compound & space group & system & method & remark & volume [Å³ per atom] & experiment \\
\hline
MgF2 & Pa-3 & - & PET-OMAD-S (machine-learned potential) & - & 10 & MgF2 (P42/mnm): volume 10.73 Å³/atom (diffraction) \\
IrGe & P213 & - & LDA & - & 14 & IrGe (Pnma): volume 15.37 Å³/atom (diffraction) \\
Pt2Ag2Zn & I4/mmm & - & LDA & - & 15 & - \\
KPdS₆Br & P312, no. 149 & - & r2SCAN & doubtful: it relaxed to a cell whose proportions differ from the given one's by over 8% & 28 & - \\
Y-Ag-Al compound YAgAl & P6̄2m, no. 189 & - & rev-vdW-DF2 & - & 21 & - \\
calcium aluminum oxide Ca₃AlO & Pm3̄m, no. 221 & - & LAK & - & 23 & - \\
Ba-Pd-Sn compound BaPd₂Sn₂ & C2/m, no. 12 & - & PBEsol & - & 24 & - \\
zirconium trisulphide & P2₁/m, no. 11 & +0.75% uniaxial deformation along [100] & HSE06+D3(BJ) & - & 20 & - \\
indium monobromide & Cmcm, no. 63 & - & TPSSh & - & 32 & volume 32.67 Å³/atom (diffraction) \\
PtSSe & C2/m, no. 12 & biaxial ε_∥ = +2.4%, (100) plane & r2SCAN+D3(BJ)-ATM+SOC & - & 22 & - \\
ScNi2Si2 & I4/mmm & - & r2SCAN & - & 14 & - \\
ZrNbAl3Ga & R3m & - & SCAN+rVV10 & - & 16 & - \\
Ru-Pt compound RuPt & P6̄m2, no. 187 & - & PBEsol & - & 14 & - \\
Zr-Ti-Cu-In compound ZrTi₂CuIn₂ & I4/mmm, no. 139 & - & HSE06 & - & 18 & - \\
ordered Ba₂Zn₀.₇₅Cd₀.₂₅ & C2/m, no. 12 & - & r2SCAN & - & 44 & - \\
Y-Pd compound YPd & Cmcm, no. 63 & +2.4% uniaxial deformation along [010] & HSE03 & - & 23 & - \\
Ga₄In₂As₅Sb & P3m1, no. 156 & - & PET-MAD-S 1.6 (machine-learned potential) & - & 26 & - \\
KF2 & I4/mmm & - & PET-MAD-S 1.6 (machine-learned potential) & - & 16 & - \\
Ti-W-Ru compound Ti₄WRu₃ & P4/mmm, no. 123 & - & HSEsol & - & 14 & - \\
ordered In₀.₂Al₀.₈P & R3m, no. 160 & at 4.5 GPa & r2SCAN+D3(BJ) & - & 20 & - \\
zinc-blende cadmium(II) selenide & - & +3% uniaxial deformation along [110] & LDA & - & 28 & unstrained CdSe (P63mc): volume 28.05 Å³/atom (diffraction) \\
yttrium rhodium phosphide YRh₄P₃ & P4/mmm, no. 123 & - & PET-MAD-S 1.6 (machine-learned potential) & - & 15 & - \\
VInF3 & Pm-3m & -2% biaxial strain in the (111) plane & r2SCAN & - & 14 & - \\
SnSiO4 & Cmmm & - & r2SCAN & - & 10 & - \\